DFT results

At the r2SCAN level, NbFe2B (Cmcm) shows a compression modulus of 213 GPa.
At the r2SCAN level, disodium rhodizonate (C3NaO3) shows a compression modulus of 29 GPa.
At the r2SCAN level, PbMgF6 (lead magnesium fluoride) (R-3) shows a compression modulus of 24 GPa.
According to r²SCAN+U, Rb2Mn3O4 (C2/c) has a compression modulus of 52 GPa.
According to r2SCAN, ordered Mg0.6Zn0.4 (Immm) has a compression modulus of 52 GPa.
According to r2SCAN, Sc4Cu2AgAl intermetallic (R-3m) has a compression modulus of 89 GPa.
According to r2SCAN, Ca2Fe2N3 (calcium iron nitride) (C2/m) has a compression modulus of 114 GPa.
At the r²SCAN+rVV10 level, Au2TiTe3 (C2/m) shows a compression modulus of 51 GPa.
According to r2SCAN, As4Fe2HfPd2Zr2 (Pm) has a compression modulus of 123 GPa.
When CaIrO3 (Cmcm) is measured, the bulk modulus is 181 GPa (single crystal, single-crystal compression to 8 GPa). At the r2SCAN level, CaIrO3 (calcium iridium oxide) (R-3) shows a compression modulus of 152 GPa.
At the r2SCAN level, BaZnBe2(BO3)2F2 (P-3) shows a compression modulus of 109 GPa.
At the r2SCAN level, SrCa2LaCu intermetallic (P4/mmm) shows a compression modulus of 24 GPa.
At the r2SCAN level, Zr2Zn16In intermetallic (R3m) shows a compression modulus of 106 GPa.
At the r²SCAN+rVV10 level, Bi2S2Se (R-3m) shows a compression modulus of 35 GPa.
According to r2SCAN, CrAgAl2 intermetallic (P4/mmm) has a compression modulus of 114 GPa.
According to r2SCAN, BNd3O9W (P63) has a compression modulus of 134 GPa.